{"compound": "Lu₂Ba₃O₅Te", "space_group": "#123", "method": "HSE06", "lattice constant a [Å]": 4.373, "lattice constant c [Å]": 11.78, "density [g/cm³]": 7.146, "mean distance to the nearest neighbour [Å]": 2.475, "mean distance from Ba to its 4 nearest neighbours [Å]": 2.842}
{"compound": "YSeF", "space_group": "#187", "system": "Zr_Y defect, 1/8 substitution", "method": "PBEsol", "remark": "doubtful", "net spin moment of the cell [μB]": 0.332, "largest spin moment on one atom [μB]": 0.112}
{"compound": "V₂Sr₃O₈", "space_group": "#166", "system": "Ca_Sr defect (6-fold site), 1/12 substitution", "method": "HSE06", "calculated widest gap near the Fermi level [eV]": 5.271, "calculated gap between filled and empty levels [eV]": 5.271, "experiment": "undoped V2Sr3O8 (R-3m): band gap = 3.75 eV (powder, UV-vis diffuse reflectance)"}
{"compound": "NaLi5O6", "space_group": "R32", "method": "r2SCAN50", "calculated band gap [eV]": 8.20}
{"compound": "SrGa6", "space_group": "P4/mmm", "system": "neutral Ga vacancy (5-fold site), 28-atom cell", "method": "HSE06", "density of states within about 0.4 eV of the Fermi level [states/eV per atom]": 0.268}
{"compound": "InGeBr₃(101̄1) surface", "space_group": "#148", "system": "thickness t = 12.2 Å", "method": "optB88-vdW", "remark": "doubtful: it includes the strain energy of another functional's geometry", "surface energy [J/m2]": 0.20}
{"compound": "ZrRuFeSn", "space_group": "F-43m", "method": "PBEsol", "density of states within about 0.2 eV of the Fermi level [states/eV per atom]": 0.173, "mean Fermi velocity [10⁵ m/s]": 2.067, "shear modulus (Hill average) [GPa]": 103.0, "Young's modulus (Hill average) [GPa]": 263.6, "elastic constant C11 [GPa]": 337.9, "elastic constant C12 [GPa]": 130.9}
{"compound": "ZnIr₂Fe", "space_group": "#123", "method": "PBEsol", "density of states within about 0.4 eV of the Fermi level [states/eV per atom]": 0.912, "largest spin moment on one atom [μB]": 2.172}
{"compound": "Cu₂NiRh", "space_group": "#166", "method": "r2SCAN", "volume [Å³/atom]": 12.0}
{"compound": "thortveitite-type Mn₂As₂O₇(110) surface", "system": "thickness t = 15.7 Å", "method": "BLYP+U", "remark": "not the ground state", "net magnetic moment [μB/atom]": 0.91}
{"compound": "Ta₂ScSr₃O₉", "space_group": "#164", "method": "HSE12s", "density of states within about 0.4 eV of the Fermi level [states/eV per atom]": 0.177}
{"compound": "PdTi₁₀Sb₅", "space_group": "#5", "system": "neutral V_Ti defect (6-fold site), 32 atoms per supercell", "method": "r2SCAN+SOC", "density of states within about 0.4 eV of the Fermi level [states/eV per atom]": 0.947}
{"compound": "ScK₃H₂F₄", "space_group": "#12", "method": "r2SCAN+rVV10", "remark": "doubtful", "hole mass (harmonic mean over directions) [m_e]": 1.963}
{"compound": "MgO", "space_group": "#186", "method": "LDA", "calculated band gap [eV]": 3.53, "experiment": "MgO (Fm-3m): band gap = 7.8 eV (direct)"}
{"compound": "SnPb₆Se₇", "space_group": "#12", "system": "neutral Pb_Se defect (site 1 of 4), 42-atom supercell, elemental reference states", "method": "HSE06", "remark": "doubtful: it includes the strain energy of another functional's geometry", "formation energy [eV]": 3.28}
{"compound": "ZnAu₂Ni", "space_group": "#99", "method": "PBEsol", "formation energy [eV/atom]": -0.11}
{"compound": "FeAs₂O", "space_group": "#26", "system": "neutral V_As defect (4-fold site), 32 atoms per supercell", "method": "r2SCAN0", "net spin moment of the cell [μB]": 1, "largest spin moment on one atom [μB]": 3.661}
{"compound": "AlAu₂Mn", "space_group": "#194", "method": "OFR2", "density of states within about 0.4 eV of the Fermi level [states/eV per atom]": 0.324, "spin polarisation near the Fermi level [%]": -17.29, "largest spin moment on one atom [μB]": 4.137}
{"compound": "V₂Mg₃O₈", "space_group": "#64", "system": "Ti_V defect, 1/4 substitution", "method": "BEEF-vdW", "net spin moment of the cell [μB]": 1, "largest spin moment on one atom [μB]": 0.264}
{"compound": "Sr3NbTi2O9", "space_group": "P-3m1", "system": "Cl substituting for O (next to 2 Ti), 1 in 27", "method": "BLYP", "remark": "doubtful: it includes the strain energy of another functional's geometry", "substitution energy [eV]": 3.68}
{"compound": "Ni₂NbTe₂Se", "space_group": "#11", "system": "ultrathin sheet, 2-layer-thick film", "method": "HSE03+SOC", "density of states within about 0.2 eV of the Fermi level [states/eV per atom]": 0.244}
{"compound": "Ga₇MgBa₂", "space_group": "#115", "method": "MACE-MPA-0 (machine-learned potential)", "bulk modulus [GPa]": 42}
{"compound": "ordered AgTe₁.₅S₀.₅", "space_group": "#9", "method": "HSE06", "calculated band gap [eV]": 0.00}
{"compound": "CoLaSb₂(100) surface", "space_group": "#129", "system": "thickness t = 4.3 Å", "method": "WC", "electron affinity [eV]": 4.02}
{"compound": "Nb7Rh", "space_group": "R-3m", "system": "neutral Nb vacancy (site 3 of 3), 32-atom cell, Rh-rich", "method": "r2SCAN+SOC", "remark": "doubtful: it includes the strain energy of another functional's geometry", "formation energy [eV]": 3.24}
{"compound": "CuZr₄C₂N(112̄0) surface", "space_group": "#166", "system": "thickness t = 4.9 Å", "method": "HISS", "density of states within about 0.2 eV of the Fermi level [states/eV per atom]": 0.340}
{"compound": "Rb3RhCl6", "space_group": "P-3m1", "method": "PBEsol", "bulk modulus [GPa]": 9}
{"compound": "ZnGeO₃ ilmenite", "system": "Ni_Ge defect, 1/8 substitution", "method": "GW (G₀W₀@r2SCAN)", "calculated widest gap near the Fermi level [eV]": 3.920, "calculated gap between filled and empty levels [eV]": 3.920}
{"compound": "Bi₂Sn₃PdSr₃", "space_group": "#157", "method": "HSEsol", "density of states within about 0.4 eV of the Fermi level [states/eV per atom]": 0.405}
{"compound": "SnPb₄Se₂Te₃(010) surface", "space_group": "#44", "system": "thickness t = 12.6 Å", "method": "HISS", "remark": "doubtful: the k-points may have missed a band edge, or a crossing of bands", "calculated smallest direct gap [eV]": 1.512}
{"compound": "La2Ni2Ag", "space_group": "P4/mbm", "method": "r2SCAN", "formation energy [eV/atom]": -0.27}
{"compound": "GaCo₂Y₂", "space_group": "#127", "system": "neutral Ga_Co defect, 30 atoms per supercell", "method": "r2SCAN", "density of states within about 0.4 eV of the Fermi level [states/eV per atom]": 0.762, "spin polarisation near the Fermi level [%]": -28.70, "net spin moment of the cell [μB]": 9.969, "largest spin moment on one atom [μB]": 1.438}